Calculated properties

When TaZn2 (space group Fd-3m) (-1% uniaxial strain parallel to [111]) is calculated with r2SCAN+SOC, the computed band gap is 0.00 eV.

When RuCoSi2 (space group P21) is calculated with DFT (PBEsol), the volume per atom is 11.8 Å3/atom.

When VCoSi (space group Pnma) (+1% biaxial strain in the (001) plane) is calculated with PET-OMAD-S (machine-learned potential), the elastic strain energy is 2.732 meV atom⁻¹ and the average in-plane stress (tensile positive) is 3.705 GPa.

We ran SevenNet-0 (machine-learned potential) on Pb2SnTi3O9 (space group P-3m1) and found that its volume per atom is 12.5 Å3/atom.

We ran HSE06@PBE on ordered Ca0.5Sr0.5SnO3 (space group P4/mmm) and found that its computed band gap is 3.34 eV.

We ran DFT (PBEsol) on AuAg3 (space group P-6m2) and found that its formation enthalpy is -0.02 eV/atom.

When TiSi2C3 (space group I-4m2) (ε_biax = +2% in the (001) plane, all other strains zero) is calculated with DFT-LDA, the elastic strain energy is 11.79 meV atom⁻¹ and the average in-plane stress (tensile positive) is 8.800 GPa.

We ran EAM (force field) on sigma-phase Ta2Al and found that its volume per atom is 18.1 Å3/atom.

In the lab, YScO3 (phase not stated) shows a band gap of 5.8 eV (film, co-sputtered on Ge). When YScO3 (space group Pnma) is calculated with MS2, the computed band gap is 4.97 eV.

When Hg4S2TeSe (space group P-4m2) is calculated with DFT (PBEsol), the volume per atom is 28.5 Å3/atom.

When MoSeTe (space group P63mc) (ε_biax = +1% in the (0001) plane, all other strains zero) is calculated with PBE+D3(BJ) (remark: doubtful), the εs is 17.5.

We ran MACE-MPA-0 (machine-learned potential) on TiNbO4 (space group Pca21) and found that its formation enthalpy is -2.90 eV/atom.

When ordered In0.5Ga0.5Se0.25Te0.75 (space group Fmm2) is calculated with WC, the computed band gap is 0.00 eV.

When ordered W0.25Mo0.75S2 (space group P-6m2) is calculated with DFT-LDA, the hole effective mass (harmonic mean over directions) is 0.723 m0.

When ordered Sn0.25Si0.75O2 (space group P3m1) is calculated with HSE06@PBE, the computed band gap is 4.97 eV.

In the lab, Ag2O (Pn-3m) shows a volume of 17.50 Å³/atom (diffraction). We ran r2SCAN meta-GGA on hexagonal Ag2O and found that its volume per atom is 14.2 Å3/atom.

We ran revPBE on ordered Sn0.1Si0.9 (space group I-4) (remark: doubtful: it includes the strain energy of another functional's geometry) and found that its formation enthalpy is 0.06 eV/atom.

When a 2D sheet of GeSb2Te4 is calculated with HSE03, the computed minimum direct band gap is 0.972 eV.

As measured, SnO2 (P42/mnm) has a band gap of 3.5 eV (n-type electrode). We ran PBE+SOC on anatase-type SnO2 and found that its computed band gap is 1.05 eV.

When Na2La2Si3O10 (space group I4/mmm) (-2.4% equibiaxial strain in (001)) is calculated with DFT (PBEsol), the computed band gap is 2.41 eV.

We ran r2SCAN meta-GGA on Ta5NbV2C8 (space group P2/m) and found that its minimum first-shell distance around Nb is 2.208 Å and its distance from niobium to the furthest atom in its first coordination sphere is 2.215 Å.

We ran DFT (PBEsol) on GaAlO3 (space group R3m) (-1.6% equibiaxial strain in (11-20)) and found that its perpendicular strain ε⊥ along the (11-20) normal is 1.499 %.

When ordered TiGe0.25Si1.75 (space group C2) (-1.5% uniaxial strain parallel to [001]) is calculated with DFT (PBEsol), the computed band gap is 0.00 eV.

When ordered InGa0.5Al0.5S3 (space group R3) (R3 ordering, 50% unlike pairs) is calculated with r2SCAN+rVV10 (remark: doubtful: it includes the strain energy of another functional's geometry), the energy per atom referenced to the R3-ordered phase with 75% unlike pairs is 2.070 meV atom⁻¹.